Q: What does revTPSS give for the (11-20) surface of InGaAlAs3 (space group P3m1) (6.2 Å film)?
A: The electron affinity is 4.80 eV.

In experiments on InAs (F-43m), the electron affinity is 4.9 eV.
Task: estimate the RPBE result for the (10-10) wurtzite indium arsenide surface (space group No. 186) (slab thickness = 11.2 Å).
Answer: electron affinity 3.92 eV

Task: estimate the r²SCAN result for the (11-20) surface of MgZn3O4 (space group R3m) (4.8 Å film).
Answer: electron affinity 3.58 eV

Task: estimate the PBE+D3(BJ) result for a freestanding sheet of As4TeSe5 (remark: doubtful).
Answer: electron affinity 3.34 eV

Task: estimate the HSE06@PBE result for the (11-20) surface of Zn2SSe (space group R3m) (4.0 Å film).
Answer: electron affinity 3.11 eV

In the lab, ZrO2 (phase not stated) shows an electron affinity of 2.5 eV.
Task: estimate the LDA result for the (010) facet of baddeleyite (zirconia) (slab thickness = 10.5 Å).
Answer: electron affinity 1.40 eV

Q: What does PW91 give for the (11-20) rhombohedral Zn2SeTe surface (space group No. 160) (slab thickness = 8.3 Å)?
A: The electron affinity is 3.67 eV.

Q: What does GGA-PBE give for the (11-20) surface of InGaNSb (space group P3m1) (7.7 Å film)?
A: The electron affinity is 4.25 eV.

Task: estimate the GGA-PBEsol result for a freestanding sheet of platinum disulfide.
Answer: electron affinity 4.64 eV

Q: What does PW91 give for the (11-20) rhombohedral Al2PAs surface (space group No. 160) (slab thickness = 13.8 Å)?
A: The electron affinity is 4.47 eV.

Q: What does PBE+D3 give for the (010) monoclinic Zn2HgCdS4 surface (space group No. 8) (slab thickness = 3.9 Å)?
A: The electron affinity is 3.70 eV.

As measured, GeSe (Pnma) has an electron affinity of 4.27 eV (ionisation energy less the band gap).
Task: estimate the HSE result for a freestanding sheet of α-germanium selenide (4L).
Answer: electron affinity 3.52 eV

Q: What does LDA give for a freestanding sheet of rhombohedral Bi2Te2S (space group No. 166) (3L)?
A: The electron affinity is 4.89 eV.

Task: estimate the GGA-PBEsol result for the (11-20) surface of wurtzite MgSe (space group P63mc) (4.2 Å film).
Answer: electron affinity 3.33 eV

Q: What does GGA-PBE give for a freestanding sheet of monoclinic tungsten sulfoselenide (space group No. 12) (1L nanosheet)?
A: The electron affinity is 3.49 eV.

When CdSe (P63mc) is measured, the electron affinity is 4.95 eV (approximate value).
Q: What does PBEsol+D3(BJ) give for the (10-10) wurtzite cadmium selenide surface (slab thickness = 11.2 Å)?
A: The electron affinity is 4.54 eV.

Task: estimate the r2SCAN+rVV10 result for a freestanding sheet of monoclinic PtMoS3Se (space group No. 6) (2L) (remark: doubtful).
Answer: electron affinity 5.59 eV

Task: estimate the vdW-DF result for a freestanding sheet of Ga2SeS (remark: doubtful).
Answer: electron affinity 3.58 eV

In the lab, KCl (Fm-3m) shows an electron affinity of 0.6 eV (published photoelectric threshold minus luminescence-excitation gap).
Q: What does LDA give for the (001) potassium chloride surface (slab thickness = 9.3 Å)?
A: The electron affinity is 1.42 eV.

When TiO2 (rutile, P42/mnm) is measured, the electron affinity is 3.9 eV (approximate).
Task: estimate the LDA result for the (100) surface of rutile TiO2 (space group P42/mnm) (11.5 Å film).
Answer: electron affinity 5.91 eV

Q: What does PBE0@PBE give for a (110)-cut slab of gallium nitride (~11 Å thick, outermost Ga replaced by Al)?
A: The electron affinity is 3.12 eV.

Experiment gives AlN (P63mc) an electron affinity of 1.9 eV.
Q: What does HSE03 give for the (11-20) surface of wurtzite AlN (space group P63mc) (7.8 Å film)?
A: The electron affinity is 2.66 eV.

Q: What does HSE06@PBE give for the (111) surface of Li2O (space group Fm-3m) (8.0 Å film)?
A: The electron affinity is 0.92 eV.

Q: What does HSE give for a freestanding sheet of rhombohedral BiSnSbTe4 (space group No. 160) (2L) (remark: doubtful)?
A: The electron affinity is 4.34 eV.

Q: What does LDA give for a freestanding sheet of Sn3S5Se (remark: doubtful)?
A: The electron affinity is 5.46 eV.

Q: What does HSE give for a freestanding sheet of Sn3S2Se4 (remark: doubtful)?
A: The electron affinity is 5.07 eV.

Experiment gives MgO (rocksalt, Fm-3m) an electron affinity of 0.85 eV (300 K).
Q: What does HSE06@PBE give for the (10-10) h-magnesium oxide surface (space group No. 194) (slab thickness = 12.1 Å)?
A: The electron affinity is 1.88 eV.

Task: estimate the GGA-PBE result for a (11-20) film of In2PSb (about 9 Å thick ({110} on the underlying cubic axes), with Bi for the outermost Sb).
Answer: electron affinity 3.82 eV

Task: estimate the GGA-PBE result for the (11-20) surface of Zr2Rh2BiSb (space group R3m) (9.0 Å film).
Answer: electron affinity 3.76 eV

In experiments on SiO2 (amorphous), the electron affinity is 0.9 eV (300 K, approximate).
Task: estimate the HSE06@PBE result for the (010) surface of SiO2 (space group Cc) (13.1 Å film).
Answer: electron affinity 4.02 eV

Q: What does GGA-PBE give for the (11-20) surface of ZnSiAsSb (space group R3m) (8.2 Å film)?
A: The electron affinity is 4.37 eV.

Q: What does LDA give for the (11-20) surface of ferroelectric LiTaO3 (space group R3c) (10.3 Å film)?
A: The electron affinity is 3.80 eV.